Calculated properties

monoclinic CuTl3Br5 in C2/c, no. 15 was studied in DFT-r2SCAN, where its magnetic moment per atom equals 0.11 Bohr magnetons per atom.
monoclinic NaMnO5P in C2/c, no. 15 was studied in DFT-r2SCAN, where its calculated E_g equals 1.45 eV.
Within DFT-r2SCAN, cubic CuNi2Sb in Fm-3m, no. 225 is found to have a calculated density of 9.66 g/cm^3, an energy relative to the most stable decomposition products of 72 meV/atom, a cohesive energy (E_coh) of 3.97 eV per atom and a total DOS at the Fermi energy of 0.46 per eV per atom.
trigonal Sn2LiAs2 in P-3m1, no. 164 was studied in DFT-r2SCAN, where its volume equals 24.9 Å³ per atom.
rhombohedral ReAg2I6 in R-3, no. 148 was studied in r2SCAN+rVV10, by a search for non-collinear orders, where its total magnetization from a noncollinear calculation equals 0.00 μB per formula unit.
Within DFT-r2SCAN, tetragonal Ni4ZrSi2 in P42/mnm, no. 136 (non-spin-polarized) is found to have a formation energy of -0.67 eV per atom.
Within r2SCAN+U, monoclinic sodium manganese dioxide in Cm, no. 8 is found to have a calculated density of 4.17 g/cm^3 and an energy relative to the most stable decomposition products of 47 meV/atom. Measurements on NaMnO2 (β, Pmmn) find a density of 4.2 g/cm³.
YTiTaO6 in Pc was studied in DFT-r2SCAN, where its formation energy equals -3.48 eV per atom.
Within r2SCAN+U+rVV10, monoclinic Fe2K3Cl9 in C2, no. 5 is found to have a ferromagnetic stabilization energy relative to the lowest competing magnetic order of -60 meV per magnetic atom.
Within DFT-PBEsol, cubic ZnNiGe in F-43m, no. 216 (compare: mixture) is found to have a GGA-PBEsol atomic volume of 14.43 Å³ per atom and an E_form at the PBEsol level of -0.200 eV per atom.
Within DFT-PBE, monoclinic Li5SiN3 in C2/m, no. 12 is found to have a formation energy of -0.77 eV per atom.
monoclinic V2NaO4 in C2/m, no. 12 was studied in DFT-r2SCAN (remark: the magnetic order is undecided), where its magnetic moment per atom equals 0.43 Bohr magnetons per atom.
K2NiRuO6 in Fm-3m was studied in r2SCAN+rVV10, where its volume equals 11.6 Å³ per atom.
orthorhombic HgMg2F6 in Pbcn, no. 60 was studied in DFT-r2SCAN, where its calculated density equals 5.51 g/cm^3, its energy relative to the most stable decomposition products equals 25 meV/atom and its cohesive energy (E_coh) equals 4.09 eV per atom.
Within DFT-PBE, Ga2AlS3Cl3 in P1 is found to have a magnetic moment per atom of 0.00 Bohr magnetons per atom.
Within r2SCAN+rVV10, krettnichite (PbMn2V2O10H2) is found to have a volume of 11.5 Å³ per atom.
Within DFT-r2SCAN, Na2Li3Ta5S10 in R3m is found to have a shear modulus of 61.9 GPa and a Young's modulus (Y) of 151 GPa.
tetragonal HfScCsO4 in I-4, no. 82 was studied in DFT-r2SCAN, where its magnetic moment per atom equals 0.00 Bohr magnetons per atom.
monoclinic strontium dicarbide was studied in DFT-r2SCAN, where its volume equals 19.3 Å³ per atom. When it is measured, the volume is 19.25 Å³/atom (diffraction).
Within DFT-HSE06, rhombohedral W2V2Ba6O17 in R-3m, no. 166 is found to have a calculated min. direct gap of 4.23 eV.
LiCrH2 in P4/nmm was studied in DFT-r2SCAN, where its formation energy equals -0.13 eV per atom.
Within DFT-r2SCAN, orthorhombic cobalt disilicide in Cmce, no. 64 is found to have a K_0 of 198 GPa. When CoSi2 (Fm-3m) is measured, the bulk modulus is 158 GPa (298 K, 660 A film on Si(100), from fitted C11 and C12, Brillouin scattering).
Within DFT-PBE, perovskite holmium scandate (remark: 4f levels left out) is found to have a calculated min. direct gap of 4.54 eV. In experiments on HoScO3 (Pnma), the optical gap is 5.95 eV (extrapolated as a direct gap, at an unstated temperature, by spectroscopic ellipsometry, on a film).
hexagonal CuRb3O3 in P63/m, no. 176 was studied in DFT-r2SCAN (remark: the magnetic order is undecided), where its site magnetic moment (max.) equals 0.77 Bohr magnetons, its J_s equals 0.15 T and its ferromagnetic stabilization energy relative to the lowest competing magnetic order equals 0.0 meV per magnetic atom.